DFT results

AlB2N3 (I-4m2), +2.25% isotropic strain within the (110) plane; PBEsol+D3(BJ); strain energy 12.61 meV per atom; average in-plane stress (σxx + σyy)/2 (tensile > 0) 12.11 GPa
Hg2Br3I (Pmm2); GW (G0W0@r²SCAN); calculated energy band gap 2.50 eV
Bi3In4P (P-43m); DFT-PBEsol; bulk modulus K 41 GPa
InCu4Sc (F-43m); DFT-PBEsol; atomic volume 14.1 A^3/atom
AlBaF6 (Fm-3m); hybrid DFT (HSE06); atomic volume 21.2 A^3/atom
ScSrAs (P4/nmm); MACE-MPA-0 (machine-learned potential) (remark: without LO-TO splitting); maximum zone-center phonon frequency (no LO-TO splitting) 228 cm-1
VMoC2 (P6_3/mmc); DFT (LDA); ΔEf -0.23 eV/atom
ZnPSe2S (P-1); r²SCAN+rVV10; calculated energy band gap 1.91 eV
monoclinic Cu2SiS3 (Cc); DFT (r2SCAN); atomic volume 17.4 A^3/atom
TaB (Cmcm), +1.5% uniaxial strain along [001]; CHGNet 0.3.0 (machine-learned potential) (remark: without LO-TO splitting); maximum zone-center phonon frequency (no LO-TO splitting) 392 cm-1
SnNi6Nb (P4/mmm); DFT (r2SCAN); density of states within about 0.2 eV of the Fermi energy 0.579 states/eV per atom
AuKO2 (Cmcm), biaxially strained by +1.5% in the (001) plane, cell otherwise fixed; DFT (r2SCAN); static dielectric constant ε0 6.2
K3HCl2 (P-3m1); DFT-PBEsol (remark: doubtful); hole effective mass mh* harmonically averaged over directions 5.001 m_0
Be4Si3CN8 (C2); AFQMC; crystal binding energy relative to isolated atoms 5.725 eV/atom
Zn4OTe3 (P-43m), biaxially strained by +3% in the (001) plane, cell otherwise fixed; hybrid DFT (HSE06); lowest optical phonon frequency at Γ (imaginary shown as negative) 53.48 cm-1
WSn3S2Se3 (P3m1); r²SCAN+rVV10; atomic volume 24.1 A^3/atom
Mg2AgCa3 (P4/mmm); GAM; density of states within about 0.2 eV of the Fermi energy 0.796 states/eV per atom
Ca3PN3 (P4/mmm), on the lattice of Ca3BN3; rSCAN; calculated energy band gap 0.00 eV
BiHgRbCl6 (P312); MS-PBEl; ΔEf -1.06 eV/atom
Os2YP2 (I4/mmm); SG4; calculated energy band gap 0.00 eV
tI16-B2CO, P = 2.5 GPa; DFT-PBEsol (remark: without LO-TO splitting); maximum zone-center phonon frequency (no LO-TO splitting) 1219 cm-1
PdIn (Pm-3m), +2% biaxial strain in the (111) plane; r²SCAN+rVV10; atomic volume 17.7 A^3/atom
GaInS2 (R3m), lattice fixed to that of InGaSe2; rVV10 (remark: without LO-TO splitting); maximum zone-center phonon frequency (no LO-TO splitting) 282 cm-1
CrBa2O4 (I4/mmm); DFT-PBEsol; atomic volume 14.2 A^3/atom [lab value: CrBa2O4 (Pna21): volume 16.76 Å³/atom (diffraction)]
AlY3N4 (R-3m); DFT-PBEsol; calculated minimum direct energy gap 1.078 eV
BAl4Sb3As2 (R3m); WC (remark: doubtful: it includes the strain energy of another functional's geometry); ΔEf 0.03 eV/atom
Ga2In2Ba (I4/mmm); OFR2; atomic volume 25.1 A^3/atom
Ga2SiSe (I-42d), +0.5% isotropic strain within the (100) plane; TASK; calculated minimum direct energy gap 2.155 eV
SrNiSi2 (R3m); DFT-PBEsol; ρ(300 K) 28.5 uOhm cm
PdV4 (Fmmm); DFT (r2SCAN); atomic volume 13.6 A^3/atom
AuSnAs (R3m); PET-MAD-S 1.6+D3(BJ) (machine-learned potential); atomic volume 29.0 A^3/atom
GaCo2Y3 (P4/mmm), biaxially strained by -2.25% in the (001) plane, cell otherwise fixed; AM05 (remark: doubtful); net magnetic moment μ 0.13 μB/atom